Benchmark for Tl3Cu4USe6 (P21/c)

Volume: calculated: r2SCAN 24.08 Å³/atom | lab: 23.15 Å³/atom (100 K, diffraction)